Calculated properties

compound & symmetry & system & theory & remark & result & observed \\
\hline
monoclinic Cd₅SeTe₄ & Cm, no. 8 & sulfur atom occupying a tellurium lattice site (STe) (site 3 of 4), 1 out of 12 & HSE03 & - & theoretical widest gap in the density of states around EF 1.135 eV; theoretical HOMO-LUMO gap 1.135 eV & undoped Cd5SeTe4 (alloy, F-43m): band gap = 1.43 eV (photoluminescence) \\
monoclinic Bi₂Sb₂Se₃STe₂ & Pm, no. 6 & 2D form, 1 layer thick & PBE+D3 & doubtful & hole eff. mass (directional harmonic avg.) 0.653 mₑ & - \\
tetragonal HfVGe & I4/mmm, no. 139 & (001)-oriented surface, 7.2 Å thin film & PET-MAD-S 1.6 (machine-learned potential) & - & surface energy σ 1.95 J m⁻² & - \\
monoclinic GaAl₇N₈ & Cm, no. 8 & neutral nitrogen-site vacancy (VN) (site 8 of 8), 32-atom supercell, referenced to the pure elements & DFT (LDA) & - & defect formation enthalpy ΔHf 6.27 eV & - \\
monoclinic Ge₃Si₃N₈ & Pm, no. 6 & neutral germanium-site vacancy (VGe) (site 3 of 3), supercell of 28 atoms & DFT-PBE & - & theoretical widest gap in the density of states around EF 2.255 eV; theoretical HOMO-LUMO gap 0.000 eV & - \\
trigonal CoNiCu & P3m1, no. 156 & - & DFT-PBEsol & - & total magnetic moment per atom 0.71 Bohr magnetons per atom & - \\
HfZr2CN2 & Imm2 & - & DFT-PBE & - & DOS within ~0.2 eV of EF 0.273 states/eV per atom & - \\
hexagonal IrPtAu₂ & P6̄m2, no. 187 & (112̄0)-oriented surface, 6.9 Å thin film & SevenNet-0 (machine-learned potential) & - & surface energy σ 1.60 J m⁻² & - \\
α-gallium fluoride & - & - & DFT-PBE & - & mean high-frequency relative permittivity 2.307; directionally averaged long-wavelength refractive index 1.519; ne − no 0.009 & refractive index = 1.438 (at 589 nm) \\
triclinic In₃Al₃P₅As & P1, no. 1 & - & PET-OMAD-S (machine-learned potential) & - & V/N 23.2 Å³ per atom & - \\
hcp palladium & - & neutral nitrogen interstitial (Nᵢ), 36-atom supercell, referenced to the pure elements & DFT-PBEsol & - & defect formation enthalpy ΔHf 0.77 eV & - \\
fluorite-type platinum dialuminide & - & neutral platinum-site vacancy (VPt), supercell of 48 atoms & DFT-PBE & - & average outward movement of the atoms coordinating the defect site -0.026 angstrom; maximum host-atom displacement Δr_max 0.039 angstrom & - \\
orthorhombic Fe₂PtPd & Pmmm, no. 47 & (110)-oriented surface, 6.5 Å thin film & DFT-PBE & - & total magnetic moment per atom 1.71 Bohr magnetons per atom & - \\
triclinic In₄Te₃S₃ & P1, no. 1 & - & optB86b-vdW & doubtful: it includes the strain energy of another functional's geometry & formation enthalpy -0.42 eV atom⁻¹ & - \\
monoclinic In₃GaN₄ & Cm, no. 8 & (010)-oriented surface, 7.0 Å thin film & DFT-r2SCAN & - & theoretical band gap Eg 0.87 eV & - \\
monoclinic HfZr₅N₆ & C2/m, no. 12 & (010)-oriented surface, 4.8 Å thin film & DFT-r2SCAN & doubtful: it includes the strain energy of another functional's geometry & surface energy σ 2.88 J m⁻² & - \\
Cu2ZnSnS4 & I-4 & In substituting for Zn, 1 in 4 & PET-OMAD-S (machine-learned potential) & - & ΔE_sub 0.87 eV & - \\
trigonal B₂AlAsSb₂ & P3m1, no. 156 & neutral aluminum-site vacancy (VAl), 24-atom supercell, referenced to the pure elements & PET-OMat-S (machine-learned potential) & - & defect formation enthalpy ΔHf 2.26 eV & - \\
wurtzite silicon carbide & - & neutral silicon-site vacancy (VSi), supercell size: 36 atoms, chemical potential limit: C-rich & DFT-PBE & doubtful: it includes the strain energy of another functional's geometry & defect formation enthalpy ΔHf 7.04 eV & - \\
hexagonal dihafnium sulfide (Hf₂S) & P6₃/mmc, no. 194 & neutral hafnium-site vacancy (VHf), supercell of 24 atoms & DFT-PBEsol & - & average outward movement of the atoms coordinating the defect site -0.005 angstrom; maximum host-atom displacement Δr_max 0.069 angstrom & - \\
dicopper antimonide (Cu₂Sb) & - & film with its surfaces parallel to the (001) planes, ≈12 Å thick, Sb → Pb substitution at the outermost Sb sites & rev-vdW-DF2 & - & work function φ 4.02 eV & - \\
aluminum nitride (AlN) & - & film with its surfaces parallel to the (110) planes, slab thickness of about 11 Å & HSE06@PBE & - & ionisation energy 6.53 eV & - \\
monoclinic HfNbN₂ & C2/m, no. 12 & (010)-oriented surface, 6.1 Å thin film & DFT-r2SCAN & - & DOS within ~0.2 eV of EF 0.510 states/eV per atom & - \\
4H-Ge & P63/mmc & (0001) surface, 6.7 Å film, hydrogen-capped & DFT-PBE & - & ionisation energy 4.67 eV & - \\
tetragonal YScN₂ & P4/nmm, no. 129 & (100)-oriented surface, 8.4 Å thin film & DFT-r2SCAN & - & nearest-neighbor distance averaged over all atoms 2.196 angstrom; extent of the slab's atomic coordinates along the surface normal 6.638 angstrom; minimum distance between any two atoms 2.061 angstrom & - \\
α-silver gallium oxide & - & (112̄0)-oriented surface, 4.5 Å thin film & DFT-PBEsol & - & conduction band minimum below the vacuum level 4.43 eV & - \\
monoclinic Bi₂BrI₅ & Cm, no. 8 & neutral bismuth self-interstitial (Biᵢ), supercell of 24 atoms & DFT-PBE & doubtful & total spin moment per cell 0.500 Bohr magnetons; maximum site-projected spin moment 0.038 Bohr magnetons & - \\
Li3Ga2 & R-3m & (0001) surface, 13.8 Å film & PET-OMAD-S (machine-learned potential) & - & surface energy σ 1.77 J m⁻² & - \\
monoclinic Pt₅SSe₇Te₂ & Cm, no. 8 & chlorine atom occupying a selenium lattice site (ClSe) (site 7 of 7), 7.14% Cl substitution & PBE+D3(BJ) & - & length of lattice vector a 20.82 angstrom; lattice parameter b 3.803 angstrom; unit-cell parameter c 8.265 angstrom; average bond length at the dopant site (3 nearest neighbors) 2.617 angstrom; relative change in volume per atom 0.677 % & - \\
trigonal AuCuSnBi & P3m1, no. 156 & (112̄0)-oriented surface, 6.7 Å thin film & DFT-PBE & - & DOS within ~0.2 eV of EF 0.532 states/eV per atom & - \\
tetragonal RuPtNi₄Si₆ & I4̄2m, no. 121 & - & PET-OMat-S (machine-learned potential) & - & highest Gamma-point phonon wavenumber of the calculated cell 421.7 1/cm & - \\
trigonal RuCoNiGe₆ & P3m1, no. 156 & arsenic atom occupying a germanium lattice site (AsGe) (next to 1 Co, 6 Ge and 3 Ru), 1 out of 24 & DFT-PBE & - & length of lattice vector a 4.078 angstrom; unit-cell parameter c 10.10 angstrom; average bond length at the dopant site (10 nearest neighbors) 2.783 angstrom; relative change in volume per atom 0.118 % & - \\